Computed values

orthorhombic intermetallic YAu3 (Pmmn) by DFT (r2SCAN) => cell length a 5.021 angstrom, cell length b 6.200 angstrom, c-axis length 5.103 angstrom
orthorhombic CsGeB3O7 (Pna21) by DFT (r2SCAN) => cell length a 9.580 angstrom, cell length b 9.855 angstrom, c-axis length 7.018 angstrom; vs measured: a = 9.542, b = 9.823, c = 7.009 Å (293 K, diffraction, on the paper's own axes)
InPS4 (I-4) by hybrid DFT (HSE06) => cell length a 5.793 angstrom, c-axis length 9.080 angstrom; vs measured: a = 5.6, c = 9.02 Å (structure determination)
RbFeMo2O8 (P-3m1) by vdW-DF-cx => cell length a 5.714 angstrom, c-axis length 7.393 angstrom; vs measured: a = 5.69, c = 7.48 Å
orthorhombic calcium tantalum oxynitride (Pmc21) by revPBE => cell length a 7.880 angstrom, cell length b 5.643 angstrom, c-axis length 5.764 angstrom
monoclinic InSb2Se4Br (C2/m) by vdW-DF-cx => cell length a 20.733 angstrom, cell length b 4.008 angstrom, c-axis length 11.869 angstrom, lattice parameter β 118.65 deg; vs measured: a = 20.772, b = 4.002, c = 11.939 Å (293 K, X-ray diffraction, on the paper's own axes)
hexagonal Cs2W3O9(TeO3) (P63) by rVV10 => cell length a 7.424 angstrom, c-axis length 12.399 angstrom; vs measured: a = 7.328, c = 12.408 Å (296 K, diffraction)
orthorhombic terbium orthoferrite (Pnma) by DFT (LDA) => cell length a 5.430 angstrom, cell length b 7.248 angstrom, c-axis length 5.016 angstrom; vs measured: a = 5.602, b = 7.635, c = 5.326 Å (diffraction, on the paper's own axes)
rhombohedral dicalcium nitride (R-3m) by revPBE+D3 => cell length a 3.558 angstrom, c-axis length 18.641 angstrom; vs measured: a = 3.627, c = 18.972 Å (298 K, diffraction)
monoclinic Mg7Si4O14(OH)2 (C2) by r2SCANh => cell length a 10.163 angstrom, cell length b 11.568 angstrom, c-axis length 5.654 angstrom, lattice parameter β 126.38 deg
rutile iridium oxide by MS2 => cell length a 4.483 angstrom, c-axis length 3.159 angstrom; vs measured: a = 4.498, c = 3.154 Å (powder, X-ray diffraction peak positions)
orthorhombic cerium monosilicide (Pnma) by RPBE => cell length a 8.238 angstrom, cell length b 3.929 angstrom, c-axis length 5.926 angstrom; vs measured: a = 8.3, b = 3.955, c = 5.952 Å (diffraction, on the paper's own axes)
tetragonal Sr2CuO2Br2 (I4/mmm) by HSEsol => cell length a 3.938 angstrom, c-axis length 17.615 angstrom; vs measured: a = 3.991, c = 17.136 Å (single crystal, single-crystal X-ray diffraction)
6H-B Ba3NiSb2O9 by r2SCAN+D3 => cell length a 5.777 angstrom, c-axis length 14.297 angstrom; vs measured: a = 5.837, c = 14.392 Å (diffraction)
Tl3VS4 (I-43m) by DFT (r2SCAN) => cell length a 7.591 angstrom; vs measured: a = 7.497 Å (cubic)
rock-salt potassium bromide by DFT (PBE) => cell length a 6.705 angstrom; vs measured: a = 6.59 Å (rock salt, single crystal, X-ray diffraction)
NaCl-type silver fluoride by r2SCAN0 => cell length a 4.921 angstrom; vs measured: a = 4.92 Å (cF8)
antifluorite lithium telluride (Fm-3m) by PBE+D3 => cell length a 6.349 angstrom; vs measured: a = 6.517 Å
farringtonite magnesium phosphate by r2SCANh => cell length a 5.074 angstrom, cell length b 8.187 angstrom, c-axis length 8.825 angstrom, lattice parameter β 120.90 deg; vs measured: a = 7.604, b = 8.239, c = 5.079 Å (farringtonite, Mg3(PO4)2-I, 298 K, P21/n setting, powder XRD, on the paper's own axes)
cubic cobalt diselenide (Pa-3) by vdW-DF2 => cell length a 6.140 angstrom; vs measured: a = 5.859 Å
monoclinic NaVSi2O6 (C2/c) by HSE06+D3 => cell length a 9.577 angstrom, cell length b 8.632 angstrom, c-axis length 5.257 angstrom, lattice parameter β 106.56 deg; vs measured: a = 9.634, b = 8.741, c = 5.296 Å (on the paper's own axes)
trigonal strontium bismuth oxide SrBi2O6 (P-31m) by r2SCAN0 => cell length a 5.508 angstrom, c-axis length 5.347 angstrom; vs measured: a = 5.541, c = 5.34 Å (diffraction)
orthorhombic bismuth tantalate by DFT (PBE) => cell length a 5.738 angstrom, cell length b 11.909 angstrom, c-axis length 5.040 angstrom; vs measured: a = 5.638, b = 11.773, c = 4.961 Å (diffraction, on the paper's own axes)
monoclinic potassium hexafluoroyttrate (P21/c) by hybrid DFT (HSE06) => cell length a 6.350 angstrom, cell length b 6.591 angstrom, c-axis length 11.002 angstrom, lattice parameter β 124.34 deg; vs measured: a = 6.338, b = 6.543 Å (single crystal, single-crystal X-ray diffraction, on the paper's own axes)